| Formula | Symmetry | Method | Longitudinal sound speed in the polycrystalline material [km/s] | Transverse sound velocity v$_{t}$ of the polycrystalline aggregate [km/s] | Debye temperature (elastic) [K] | measured |
|---|---|---|---|---|---|---|
| zinc-blende GaN | F-43m | GFN1-xTB (tight binding) | 5.620 | 3.179 | 448.8 | GaN (P63mc): longitudinal speed of sound 7.8 km/s (from the single-crystal elastic constants), transverse speed of sound 4.44 km/s (from the single-crystal elastic constants), Debye temperature 600 K (298 K) |